DFT results

DFT (r2SCAN) predicts that monoclinic Ru2Ir3 (space group P21/m) has an average QTAIM charge of Ru of 0.23 e and an average QTAIM charge of Ir of -0.15 e. DFT (r2SCAN) predicts that tetragonal FeRhPd (space group I4mm) has a perceptual lightness L* of 85, a CIELAB red-green coordinate a* of -1, a yellowness (b*) of 3 and a chroma in the CIE L*a*b* colour space of 3. r2SCAN+rVV10 gives Sr2Ag3InSb4 (space group P-4m2) a magnitude of e²qQ/h at the In site of 135 MHz and a position of the highest-frequency peak in the indium NQR spectrum of 22.5 MHz. r2SCAN+U predicts that β-Sr2CrO4 has a cell volume per atom of 14.7 Å³/atom. In the lab, Sr2CrO4 (Pna21) shows a volume of 14.80 Å³/atom (diffraction). DFT (r2SCAN) predicts that orthorhombic IrZn6 (space group Cmmm) has an unscreened free-carrier plasma energy ħω_p of 5.31 eV, a lowest unscreened intraband plasma energy over electric-field directions of 4.37 eV, an energy of the lowest-lying plasmon of 14.50 eV, a solar absorptivity of the opaque material of 42 %, a visible transmittance T_vis at a film thickness of 10 nm of 32 % and a hyperbolic bandwidth of 0.00 eV. DFT (r2SCAN) gives monoclinic CuZn2IrO6 (space group P21/c) a second-order elastic constant C46 of 19.9 GPa. DFT (r2SCAN) predicts that trigonal AcZrRuO6 (space group P312) has a formation energy from the elements of -2.73 eV/atom. DFT (r2SCAN) gives tetragonal Pt9AgIn2 (space group P4/mmm) a σ_abs/V for a small spherical nanoparticle in water at λ = 400–700 nm of 15 μm²/μm³ and a σ_abs/V for a small spherical nanoparticle in water at λ = 700–1350 nm of 3.9 μm²/μm³. DFT (r2SCAN) gives orthorhombic TaNbAu2 (space group Cmm2) a Ta 5d electron count per atom (filled states) of 4.0, a normalized first moment of the occupied Ta 5d projected density of states about EF of -2.18 eV, a Nb 4d electron count per atom (filled states) of 4.3, a normalized first moment of the occupied Nb 4d projected density of states about EF of -2.11 eV, an Au 5d electron count per atom (filled states) of 9.6 and a normalized first moment of the occupied Au 5d projected density of states about EF of -4.99 eV. r2SCAN+U+rVV10 gives monoclinic RbTi2Cl6 (space group C2/m) an effective hole mass parallel to b of 3.2 m0 and a hole effective mass at 4 degrees from the crystallographic a direction of 6.9 m0. DFT (r2SCAN) predicts that tetragonal WCo2Pt (space group I-4m2) has a position of the reflectivity dip of 610 nm and a reflectance R(λ_dip) of 55 %. r2SCAN+U shifted to the HSE06 gap predicts that triclinic Rb2NaMn3F12 (space group P-1) has a photon energy at which the direct absorption coefficient reaches 1 μm⁻¹ of 3.65 eV, a calculated absorption threshold measured from the band-gap energy of 0.02 eV, a photon energy at which the direct absorption coefficient reaches 10 μm⁻¹ of 3.91 eV, a 589 nm absorption coefficient due to k-conserving transitions of 0.00 per μm and a theoretical maximum power conversion efficiency of a 0.5 μm thick solar cell from direct absorption of 0.7 %. DFT (r2SCAN) predicts that hexagonal Hf4InC2Se (space group P-6m2) has a Fermi-level DOS projected onto Hf 5d orbitals (per eV per Hf atom) of 0.25, a Fermi-level DOS projected onto In 5s orbitals (per eV per In atom) of 0.023, a Fermi-level DOS projected onto In 5p orbitals (per eV per In atom) of 0.093, a Fermi-level DOS projected onto C 2p orbitals (per eV per C atom) of 0.020 and a Fermi-level DOS projected onto Se 4p orbitals (per eV per Se atom) of 0.020. DFT (r2SCAN) predicts that orthorhombic TaCo2B3 (space group Pnma) has an electric field gradient Vzz at Ta of -5.18 ×10²¹ V/m², an EFG asymmetry (Ta) of 0.65, a magnitude of e²qQ/h at the Ta site of 397 MHz and a position of the highest-frequency peak in the tantalum NQR spectrum of 81.2 MHz. r2SCAN+rVV10 gives Y3Zr3RuBi2 (space group P-62m) an electronic density of states N(EF) with SO coupling of 0.82 per eV per atom. r2SCAN+rVV10 gives K2PaPo3 (space group C2/m) a ΔE_hull of 0.0 meV per atom, a crystal binding energy relative to isolated atoms of 3.68 eV/atom, a density ρ of 6.44 g/cm^3 and a formation energy with SOC of -0.927 eV/atom.